Simulation summary

Task: estimate the r2SCAN+SOC result for tungsten digermanide (I4/mmm, no. 139) (+1.5% uniaxial deformation along [100]).
Answer: average DOS within approximately ±0.2 eV of the Fermi level 0.211 states/eV per atom, Fermi-surface average of vF 4.446 10⁵ m/s, strain energy per atom 3.040 meV atom⁻¹ and uniaxial stress (+ tensile, − compressive) 4.343 GPa

Q: What does r²SCAN give for TiW3 (P4/nmm, no. 129)?
A: The average DOS within approximately ±0.2 eV of the Fermi level is 0.919 states/eV per atom.

Task: estimate the r2SCAN0 result for ZrSiC2 (P3m1, no. 156).
Answer: theoretical lowest direct bandgap 2.302 eV

Task: estimate the optB86b-vdW result for sodium hexachloroplumbate(IV) (P-3m1, no. 164) (remark: doubtful: it relaxed to a cell whose proportions differ from the given one's by over 8%).
Answer: formation enthalpy -1.25 eV/atom

Q: What does r2SCAN+D4 give for BeCu2SiS4 (I-42m) (+1% biaxial strain in the (100) plane) (remark: without LO-TO splitting)?
A: The highest-frequency Γ mode without LO–TO splitting is 575 cm-1.

Q: What does r²SCAN give for Sc2Co3Al (R-3m, no. 166) (remark: without LO-TO splitting)?
A: The highest-frequency Γ mode without LO–TO splitting is 439 cm-1.

Q: What does PBEsol give for rock-salt sodium bromide (Fm-3m, no. 225)?
A: The theoretical lowest direct bandgap is 4.080 eV.
Experimentally, NaBr (Fm-3m) has a band gap of 7.1 eV.

Q: What does AM05 give for InSnF5 (Immm, no. 71) (+1.5% equibiaxial strain in (001))?
A: The mean atomic volume is 21.3 Å³ per atom.